Computed values

compound; space group; system; lab value; method; remark; result
In2Si2O7; C2/m; Se substituting for In, 1 in 6; -; DD-r2SCANH; doubtful; calculated largest energy gap near the Fermi level 3.873 eV
BaH2Cu3V2O10; C2/m; neutral Cu vacancy defect (2-fold site), supercell of 36 atoms; -; HSE06; "not the ground state; doubtful: the cells may be in different spin or electronic states, so their differences needn't come from the stated change"; "calculated largest energy gap near the Fermi level 1.472 eV; calculated HOMO-LUMO energy gap ΔEHL 0.545 eV; total spin magnetic moment of the cell 5 μ_B; maximum spin magnetic moment on a single atom 0.891 μ_B"
CdZnSeTe; Pmn21; Cu dopant on a Zn site, site fraction 1/8; -; PBEsol; -; "calculated largest energy gap near the Fermi level 0.418 eV; calculated HOMO-LUMO energy gap ΔEHL 0.000 eV"
CuBC4N4; P-43m; -; -; HSE06; -; "calculated largest energy gap near the Fermi level 4.815 eV; calculated HOMO-LUMO energy gap ΔEHL 4.815 eV"
SiS; -; neutral Si vacancy defect in a sheet, supercell of 48 atoms; -; r²SCAN; -; "calculated largest energy gap near the Fermi level 0.645 eV; calculated HOMO-LUMO energy gap ΔEHL 0.645 eV"
Ga7Te10; R32; Au dopant on a Ga site (site 1 of 3), site fraction 1/14; -; PBEsol0; -; "calculated largest energy gap near the Fermi level 0.877 eV; maximum spin magnetic moment on a single atom 0.154 μ_B"
SiO2; C2/m; Ge dopant on an O site (site 8 of 8), site fraction 1/24; undoped SiO2 (phase not stated): band gap 9.0 eV (indirect); HSE06; -; "calculated largest energy gap near the Fermi level 3.381 eV; calculated HOMO-LUMO energy gap ΔEHL 3.381 eV"
CaSnO3; R-3; Sr substituting for Ca, 1 in 6; undoped CaSnO3 (R-3): band gap 4.4 eV (powder, optical absorption); HSE06; -; "calculated largest energy gap near the Fermi level 4.730 eV; calculated HOMO-LUMO energy gap ΔEHL 4.730 eV"
MoOCl4; I4; P dopant on an O site, site fraction 1/4; -; LDA; -; calculated largest energy gap near the Fermi level 0.408 eV
CaHfN2; R-3m; Cd dopant on a Ca site, site fraction 1/16; -; HSE06; doubtful: two programs disagree under PBEsol; "calculated largest energy gap near the Fermi level 1.520 eV; calculated HOMO-LUMO energy gap ΔEHL 1.520 eV"
stannite Cu2ZnGeSe4; I-42m; Cd dopant on a Zn site, site fraction 1/4; undoped Cu2ZnGeSe4 (phase not stated): band gap 1.63 eV (direct); HSE06; -; "calculated largest energy gap near the Fermi level 0.887 eV; calculated HOMO-LUMO energy gap ΔEHL 0.887 eV"
MgCd7O8; P3m1; -; -; HSE12s; -; "calculated largest energy gap near the Fermi level 1.743 eV; calculated HOMO-LUMO energy gap ΔEHL 1.743 eV"